Compound; Symmetry; System; experimental value; Theory; Remark; Result
Cr₂ZrCN₂; #107; -; -; PBEsol; -; computed band gap 0.00 eV
AgMnOsO4; P4122; -; -; r²SCAN; -; largest spin moment on one atom 4.400 μB
B1 potassium chloride; -; -; shear modulus = 9.51 GPa (isotropic average of measured elastic constants), Young's modulus = 24 GPa (single crystal, 298 K, forged), C11 = 40.95 GPa (sylvite, single crystal, 298 K), C12 = 7.05 GPa (adiabatic), C44 = 6.2 GPa (rock-salt, single crystal, 293 K); PBEsol+SOC; -; "shear modulus (Hill average) 10.00 GPa; Young's modulus (Hill average) 25.45 GPa; elastic constant C11 43.47 GPa; elastic constant C12 6.17 GPa; elastic constant C44 6.41 GPa"
CuAu-ordered GaSb₀.₅As₀.₅; -; under biaxial strain of +2.25% in the (100) plane, other dimensions fixed; -; PW91; -; lowest optical phonon at the zone centre (negative if imaginary) 68.38 cm⁻¹
SnSi₅C₆; #156; +1.5% equibiaxial strain in (0001); -; PBE; -; volume 11.7 Å³ per atom
MnFeAlSb; P21; +1.5% uniaxial strain along [001]; -; PBE; -; "longest distance from Al to its first shell of neighbours 3.148 Å; mean transverse strain -0.337 %"
Ta₂NbW₂C₅; #166; -; -; PET-MAD-S 1.6 (machine-learned potential); -; "elastic constant C44 194.9 GPa; Poisson's ratio (Hill average) 0.282; longitudinal speed of sound in a polycrystal 5.895 km/s; transverse speed of sound in a polycrystal 3.250 km/s; elastic Debye temperature 487.2 K"
MoSn₂S₆; #12; -2.4% equibiaxial strain in (001); -; LDA; doubtful: the run may have ended in a false, metastable or unconverged electronic or spin state; "density of states within about 0.2 eV of the Fermi level 0.488 states/eV per atom; spin polarisation near the Fermi level 14.76 %; largest spin moment on one atom 0.337 μB"
Sc₂AlBi₃; #187; -; -; PBEsol; -; formation energy -0.33 eV per atom
YGaN2; R-3m; -; -; PBE; without LO-TO splitting; highest zone-center phonon 568 cm⁻¹
InGa₂Al₂N₅; #160; -1.6% equibiaxial strain in (112̄0); -; PET-OMat-S (machine-learned potential); -; "energy relative to the unstrained cell 7.333 meV/atom; mean in-plane stress, positive in tension -6.083 GPa"
InGa₆AlN₈; #6; +1% equibiaxial strain in (010); -; r²SCAN; -; computed band gap 1.75 eV